HSE12s predicts that a (100)-oriented surface of Hg2 Se1 Te1 (space group Pmn21, orthorhombic) (d_slab = 13.4 Å) has a calculated direct gap Eg,dir of 1.032 eV. r2SCAN+rVV10 gives a (010)-oriented surface of copper mercury indium sulfide (Cu2HgIn2S5) (space group Cm, monoclinic) (d_slab = 5.9 Å) a calculated direct gap Eg,dir of 0.294 eV. HSE06 hybrid DFT predicts that InSb (indium(III) antimonide) (space group P42/mnm, tetragonal) has a calculated direct gap Eg,dir of 0.331 eV. As measured, InSb (F-43m) has a band gap of 0.16 eV. HSE06 hybrid DFT predicts that Ba4 Cl1 Sb1 Te2 (space group I4/mmm, tetragonal) has a calculated direct gap Eg,dir of 1.235 eV. HSE06 hybrid DFT gives a (110)-oriented surface of beryllium zinc sulfide (BeZnS2) (space group I-42d, tetragonal) (d_slab = 3.6 Å) a calculated direct gap Eg,dir of 4.885 eV. HSE06 hybrid DFT gives a (001)-oriented surface of KICl2 (potassium dichloroiodate(I)) (space group C2/c, monoclinic) (d_slab = 8.7 Å) a calculated direct gap Eg,dir of 3.773 eV. evGW0@PBEsol predicts that sodium aluminum selenide (NaAlSe2) (space group I4/mcm, tetragonal) has a calculated direct gap Eg,dir of 3.869 eV. HISS gives a (11-20)-oriented surface of Hg1 Se2 Te1 Zn2 (space group P3m1, trigonal) (d_slab = 6.3 Å) a calculated direct gap Eg,dir of 2.447 eV. HSE06 hybrid DFT predicts that a (100)-oriented surface of magnesium zinc oxide (MgZnO2) (space group P4/nmm, tetragonal) (d_slab = 6.0 Å) has a calculated direct gap Eg,dir of 2.390 eV. Experimentally, MgZnO2 (alloy, P63mc) has a band gap of 4.5 eV (film). HSE06@PBE predicts that Sn2PtS6 (space group C2/m) has a calculated direct gap Eg,dir of 2.293 eV. HSE12s predicts that a (110)-oriented surface of Cs2 H2 S4 Th1 (space group P-1, triclinic) (d_slab = 13.1 Å) has a calculated direct gap Eg,dir of 3.559 eV. HSE06 hybrid DFT gives a (001)-oriented surface of Ba2 Hf1 S2 Se2 (space group I4/mmm, tetragonal) (d_slab = 16.2 Å) a calculated direct gap Eg,dir of 1.500 eV. r2SCAN meta-GGA predicts that a (101)-oriented surface of barium aluminum telluride (BaAl2Te4) (space group P4/nbm, tetragonal) (d_slab = 10.5 Å) (remark: doubtful: the cells may differ in a second way, such as a distortion that only some of them made, so their differences needn't come from the stated change) has a calculated direct gap Eg,dir of 2.027 eV. r2SCAN meta-GGA predicts that a (11-20)-oriented surface of Al1 In3 N3 P1 (space group P3m1, trigonal) (d_slab = 3.5 Å) has a calculated direct gap Eg,dir of 1.913 eV. r2SCAN+D3(BJ) predicts that Bi2 Br1 Cl1 O2 (space group P4mm, tetragonal) has a calculated direct gap Eg,dir of 3.092 eV. optB88-vdW gives a (100)-oriented surface of indium gallium phosphide (In4GaP5) (space group I-4, tetragonal) (d_slab = 9.1 Å) a calculated direct gap Eg,dir of 1.141 eV. In the lab, bulk Ga0.2In0.8P (alloy, F-43m) shows a band gap of 1.54 eV (single crystal, 300 K, direct, absorption). HISS+SOC gives Ba7Sb4O (space group C2/m) a calculated direct gap Eg,dir of 1.808 eV. r2SCAN meta-GGA predicts that a (001)-oriented surface of rubidium sodium cadmium oxide (RbNaCdO2) (space group C2/c, monoclinic) (d_slab = 4.8 Å) has a calculated direct gap Eg,dir of 1.695 eV. HISS predicts that a (11-20)-oriented surface of Hg1 In1 P1 Se1 (space group R3m, rhombohedral) (d_slab = 6.3 Å) has a calculated direct gap Eg,dir of 2.010 eV. HSE06 hybrid DFT gives Br1 Cl2 Cs1 Pb1 (space group P4/mbm, tetragonal) a calculated direct gap Eg,dir of 2.720 eV. In the lab, Br1 Cl2 Cs1 Pb1 (alloy, Pnma) shows a band gap of 2.88 eV. HSE06+D3(BJ) predicts that a nanosheet of 1T-palladium diselenide (1 ML) has a calculated direct gap Eg,dir of 1.600 eV. r2SCAN+D3(BJ)-ATM gives the (110) surface of Al2PAs (space group I-42d) (3.9 Å film) a calculated direct gap Eg,dir of 2.567 eV. r2SCAN meta-GGA predicts that H1 I1 Se1 Zr1 (space group R3m, rhombohedral) has a calculated direct gap Eg,dir of 2.166 eV. r2SCAN+D3(BJ)-ATM gives a (100)-oriented surface of potassium platinum arsenide (K2PtAs2) (space group Cmcm, orthorhombic) (d_slab = 12.6 Å) (remark: doubtful: the gap is so narrow that the bands may be crossed or inverted) a calculated direct gap Eg,dir of 0.022 eV.